DFT results

[DFT-PBEsol] BiSb3SeTe5, Vac_Te^{×} (site 2 of 5) in a sheet, 20-atom cell (remark: doubtful): ionization energy = 4.7 eV
[DFT (LDA)] Ga3PAs2(010) in No. 44, 12.0 Å film: ionization energy = 5.0 eV
[DFT-HSE06] potassium cadmium trichloride (KCdCl3) in No. 62, (010) surface, 6.1 Å film: ionization energy = 8.1 eV
[DFT (LDA)] α-quartz germanium dioxide(0001), 11.6 Å film: ionization energy = 8.6 eV
[DFT-PBEsol] Al2PAs(11-20) in No. 156, 7.9 Å film: ionization energy = 5.7 eV
[DFT-PBE] MoWO6 in No. 31, two-dimensional crystal, 2 layers: ionization energy = 8.1 eV
[DFT-PBEsol] zinc-blende gallium bismuthide(110) in No. 216, 9.0 Å film: ionization energy = 4.1 eV
[HSE06@PBE] orthorhombic tridymite (silica) in No. 20, (110) surface, 4.4 Å film: ionization energy = 9.7 eV; vs measured: SiO2 (amorphous): ionisation energy = 9.4 eV
[DFT-PBEsol] ZnHg2Cd2S5(100) in No. 44, 6.1 Å film: ionization energy = 5.6 eV
[HSEsol] BiSbSe3, As_Se (next to 3 Sb) in a sheet, 1 in 21 (remark: doubtful): ionization energy = 5.9 eV
[HSE06@PBE] indium phosphide (InP), (110)-oriented film, about 12 Å thick: ionization energy = 5.6 eV
[PBE+D3(BJ)] Cd2SSe in P3m1, (11-20) surface, 6.4 Å film: ionization energy = 5.9 eV
[DFT-r2SCAN] Ge3SSeTe in P3m1, (11-20) surface, 4.0 Å film: ionization energy = 5.0 eV
[HSE06@PBE] HgCd2STe2(010) in No. 44, 6.7 Å film: ionization energy = 5.6 eV
[DFT-HSE06] zinc-blende GaSb in F-43m, (110) surface, 11.0 Å film: ionization energy = 4.9 eV; vs measured: ionisation energy = 4.76 eV (single crystal, (110) face, photoelectric threshold)
[HSEsol] ilmenite-type magnesium metasilicate(11-20), 7.1 Å film: ionization energy = 7.8 eV
[DFT (LDA)] SnGeSe2 in P21/m, sheet, 2 layers: ionization energy = 5.0 eV
[PW91] AlGaO3(11-20) in No. 148, 4.9 Å film: ionization energy = 6.9 eV
[PW91] Cd3SSeTe(010) in No. 44, 11.1 Å film: ionization energy = 5.4 eV
[DFT-PBEsol] Ti2N2O(010) in No. 36, 12.0 Å film: ionization energy = 4.7 eV
[DFT-r2SCAN] alpha-cadmium diphosphide(010), 5.5 Å film: ionization energy = 4.5 eV
[HSE06@PBE] AlGaAsSb(010) in No. 8, 6.3 Å film: ionization energy = 5.4 eV
[DFT-PBE] Ruddlesden-Popper strontium orthotitanate(001), 18.8 Å film: ionization energy = 4.0 eV
[HSEsol] chalcopyrite CuInSe2 in I-42d, (110) surface, 6.1 Å film: ionization energy = 5.9 eV; vs measured: CuInSe2 (I-42d): ionisation energy = 5.65 eV (single crystal, (011) face, photoelectron spectroscopy)
[PBE+D3] GaCsS2-mC16(001), 8.3 Å film: ionization energy = 5.2 eV
[HSE06@PBE] gallium(II) sulfide (GaS), two-dimensional crystal: ionization energy = 6.8 eV
[r²SCAN+rVV10] ZrSnS4 in P2/m, sheet, 2 layers: ionization energy = 6.9 eV
[DFT (LDA)] NbTaO5(100) in No. 31, 7.6 Å film: ionization energy = 6.8 eV
[DFT-PBE] YbNaS2(11-20) in No. 166, 5.9 Å film (remark: 4f levels left out): ionization energy = 4.6 eV
[DFT-PBE] Bi3AlGa2(100) in No. 119, 9.0 Å film: ionization energy = 4.1 eV
[DFT-PBEsol] InGaAlN3 in Cm, (010) surface, 6.5 Å film: ionization energy = 5.6 eV
[r²SCAN+D4] gamma-GaSe in R3m, sheet, 1 layer: ionization energy = 6.1 eV; vs measured: GaSe (phase not stated): ionisation energy = 5.4 eV